CsMn3ZnSb3 in Pma2 by r2SCAN => atomic volume 28.4 Å³ per atom
AgFeF5 in P-1 by r2SCAN => site magnetic moment (max.) 3.79 Bohr magnetons, magnetization 0.00 T, ferromagnetic stabilization energy relative to the lowest competing magnetic order -3 meV per magnetic atom
CsNO2 in Imm2 by r2SCAN+rVV10 => magnetic moment per atom 0.00 Bohr magnetons per atom
MgZn2As2 in P-3m1 by HSE06 => theoretical band-gap energy 0.70 eV
Ba2ZnAs2 in Ibam by the RPA on formation and cohesion (on PBEsol's orbitals) => cohesive energy in the random-phase approximation 3.17 eV/atom
TlSbTeSe in P2_1/m by HSE06 => theoretical smallest valence-to-conduction band separation at the same k-point 1.10 eV
Be2(BO3)Br in R3 by r2SCAN+rVV10 => atomic volume 14.1 Å³ per atom
Na4Si5N8 in C2 by r2SCAN => theoretical band-gap energy 4.03 eV
Li2V5O12 in P1 by r2SCAN+U => atomic volume 13.5 Å³ per atom
La2Th3P5 in I4/mmm by r2SCAN => formation energy -1.78 eV/atom
Co4O5 in C2/m by r2SCAN+U => mass density 5.62 g/cc, formation energy ΔE_cp relative to the most competing phases 219 meV per atom
PrRu2B2 in Fddd by PBE => mass density 8.03 g/cc, formation energy ΔE_cp relative to the most competing phases -64 meV per atom, density of states at the Fermi level 0.46 per eV per atom
KCoO2 in I-42d, transition: Néel by r2SCAN+U fit to orders, Monte Carlo => Néel temperature T_N from a fit to the energies of magnetic orderings 677 K
Cs4Sn3Br12 in R-3m by HSE06 => theoretical band-gap energy 0.68 eV
W6Co16Si7 in Fm-3m by r2SCAN => site magnetic moment (max.) 1.15 Bohr magnetons, magnetization 0.60 T
Cr3O4(OH)2 in Cm by r2SCAN => magnetic moment per atom 0.73 Bohr magnetons per atom
NdFeO3 in R-3c by r2SCAN (remark: 4f moments left out) => magnetic moment per atom 0.00 Bohr magnetons per atom
LiIrIn2 in Fm-3m by PBE => atomic volume 17.5 Å³ per atom; vs experiment: volume = 16.88 Å³/atom (diffraction)
Sm5MgBi3 in P63/mcm by PBEsol => PBEsol energy gap between non-f states at the valency found in the Hubbard-I limit 0.0 eV
Ag5BiS4 in Cmc2_1 by r2SCAN+D4 => mass density 6.99 g/cc, formation energy ΔE_cp relative to the most competing phases 17 meV per atom
Co3Sc2F15 in C2/m by PBEsol => mass density 3.05 g/cc, density of states at the Fermi level 0.75 per eV per atom
Na2GaBO4 in I-4 by HSE06 => theoretical band-gap energy 5.71 eV
RbBiTe2 in R-3m by HSE06 => theoretical smallest valence-to-conduction band separation at the same k-point 1.80 eV
Rb2Se in P-62m, gap: HSE06, wavelength: 589, thickness: 500 by r2SCAN+rVV10 => theoretical Kane parameter E_p for the transition across the lowest direct bandgap 0.93 eV